PET-OMat-S (machine-learned potential) gives tetragonal LuNiC2 (space group P4/nmm) (lattice parameters set to ScNiC2 values) an elastic tensor component C44 of 90.89 GPa, a Poisson's ratio from the Hill-averaged bulk and shear moduli of 0.296, a longitudinal sound speed in the polycrystalline material of 6.219 km s⁻¹, a shear sound speed (polycrystalline) of 3.349 km s⁻¹ and a ΘD (elastic) of 512.1 K. As measured, unstrained LuNiC2 (monoclinic CDW superstructure, Cm) has a Debye temperature of 500 K (single crystal, calorimetric, low temperature specific heat). PET-MAD-S 1.6 (machine-learned potential) gives tetragonal Sr2SH2 (space group I4/mmm) an elastic tensor component C44 of 16.72 GPa, a Poisson's ratio from the Hill-averaged bulk and shear moduli of 0.257, a longitudinal sound speed in the polycrystalline material of 4.830 km s⁻¹, a shear sound speed (polycrystalline) of 2.761 km s⁻¹ and a ΘD (elastic) of 343.2 K.